Experiment gives PbZrO3 (Pbam) a volume of 14.27 Å³/atom (100 K, diffraction). With SCAN, we obtain for cubic PbZrO3 (space group Pm-3m) a volume of 14 Å³/atom.
Calculations on GeSi₂O₆ (space group C2) (+2% biaxial strain in the (001) plane) with DFT-PBE yield an electron effective mass of 0.57 m_e.
Experiment gives Tc (P63/mmc) a = 2.735, c = 4.388 Å (hcp, 99Tc isotope) and a density of 11.5 g/cm³ (hex). With DFT-PBE, we obtain for hcp technetium a lattice constant a of 2.750 Å, a lattice constant c of 4.400 Å, a density of 11.29 g/cm³ and a mean distance to the nearest neighbour of 2.713 Å.
Calculations on Cd6S3Se2Te (space group Cm) (-0.5% uniaxial strain along [100]) with PET-OMat-S (machine-learned potential) yield a volume of 29 Å³/atom.
Calculations on BN (space group P-6m2) (+4.5% biaxial strain in the (0001) plane) with r2SCAN+rVV10 yield a strain normal to the (0001) plane of 0.100 %.
Calculations on ordered LiFeP₀.₅As₀.₅ (space group P4mm) (+3% biaxial strain in the (110) plane) with revPBE yield a computed band gap of 0.0 eV.
Calculations on Cd₃Mg₃S₅Se (space group P3m1) with DFT-PBEsol yield an elastic constant C13 of 41.10 GPa, an elastic constant C33 of 89.80 GPa, an elastic constant C44 of 14.91 GPa, a Poisson's ratio (Hill average) of 0.365, a longitudinal speed of sound in a polycrystal of 4.665 km/s and a transverse speed of sound in a polycrystal of 2.152 km/s.
Calculations on ordered RuGe₀.₅Si₀.₅ (space group P2₁) with MACE-MPA-0 (machine-learned potential) yield a bulk modulus of 166 GPa.
With DFT-PBEsol, we obtain for luzonite-type Al₀.₂₅Ga₀.₇₅As (remark: without LO-TO splitting) a highest zone-center phonon of 354 cm-1.
Calculations on PbSiGe₂ (space group P4̄m2) with DFT-PBEsol (remark: without LO-TO splitting) yield a highest zone-center phonon of 348 cm-1.
Calculations on CuBiTe₂ (space group R3̄m) (at 6 GPa) with DFT-PBEsol yield a density of states within about 0.2 eV of the Fermi level of 0.367 states/eV per atom and a mean Fermi velocity of 7.995 10⁵ m/s.
With LAK, we obtain for ZrSnO₄ (space group C2) (+1% biaxial strain in the (001) plane) an electron effective mass of 0.68 m_e.
Calculations on scandium(III) selenide (space group R3̄m) with DFT (LDA) yield a hole mass (harmonic mean over directions) of 0.668 m_e.
With DFT-PBE, we obtain for Cr₆Fe₆B (space group Fd3̄m) a volume of 11 Å³/atom.
With DFT-PBEsol, we obtain for HfVO₄ (space group P2₁) (spins alternating (010) planes) a density of states within about 0.4 eV of the Fermi level of 0.384 states/eV per atom, a spin polarisation near the Fermi level of 10.32 %, a largest spin moment on one atom of 1.048 μB and an energy relative to the ferromagnetic start of 73.43 meV per V atom.
Calculations on MoReTe₄ (space group P6̄m2) (at 1 GPa) with rVV10 yield a change in volume of -2.580 %.